A 2D sheet of Sn₂SiGeSe₈ was studied in PBE, where its ionization potential equals 5.74 eV.

Within HSE06@PBE, a sheet of BN [P-6m2] (5 layers) is found to have an ionization potential of 6.59 eV.

Within HSE06@PBE, a 2D sheet of LiPO₂H₂ [C2/m, No. 12] (2 layers) is found to have an ionization potential of 7.45 eV.

Within r2SCAN+D3(BJ), an In₃P₂Sb(100) slab [Imm2, No. 44] (8.6 Å film) is found to have an ionization potential of 5.20 eV.

A sheet of HfTiS4 [P2/m] (2 layers) was studied in LDA, where its ionization potential equals 6.18 eV.

A 2D sheet of gallium(II) sulfide (under +1.2% of biaxial strain in its plane) was studied in AM05, where its ionization potential equals 5.93 eV.

A (001)-oriented film of iron disulfide (about 8 Å thick) was studied in LDA, where its ionization potential equals 5.15 eV.

Within PBE0@PBE, a 2D sheet of HfZrPtS₆ is found to have an ionization potential of 7.19 eV.

Within HSE06@PBE, a 2D sheet of α-germanium selenide (2 layers) is found to have an ionization potential of 4.80 eV. As measured, GeSe (orthorhombic layered, Pnma) has an ionisation energy of 5.48 eV (XPS).

a GeSiC₂(110) slab [I4̄2d, No. 122] (11.1 Å film, hydrogen-capped) was studied in HSE06@PBE, where its ionization potential equals 5.37 eV.

a monoclinic silver telluride(010) slab (6.6 Å film) was studied in r2SCAN, where its ionization potential equals 4.99 eV.

Within HSE06@PBE, a Ba₂AgSb(110) slab [Fm3̄m, No. 225] (11.6 Å film) is found to have an ionization potential of 2.88 eV.